DFT results

formula, space group, case, theory, calculated band gap E_g [eV], observed
Rb4SnPbAs4, "I222, orthorhombic", -, DD-r2SCANH, 1.63, -
sodium indate (NaInO2), "P63/mmc, hexagonal", cell parameters taken from NaYO2, HSE, 2.81, unstrained NaInO2 (R-3m): band gap 3.9 eV (powder)
InAl2As2P, P3m1, -, PBEsol+D3, 0.92, -
CaIrPd, "Imma, orthorhombic", -, LAK, 0.00, -
NaAsS2, "Pm, monoclinic", -, LDA, 0.59, NaAsS2 (P21/c): band gap 2.23 eV
ordered MgS0.25Te0.5Se0.25, "Pm, monoclinic", -, LDA+SOC, 1.21, -
ZrGe2O6, "P-31m, trigonal", -, HSE, 5.35, -
SrAgLiGe2, "I-4m2, tetragonal", -, optPBE-vdW, 0.00, -